{"formula": "Sn2SbS2I3", "sg": "Cmc21", "xc": "DFT-LDA", "calculated band gap [eV]": 0.6, "experimental value": "Sn2SbS2I3 (Cmcm): band gap = 1.5 eV (photoconductivity)"}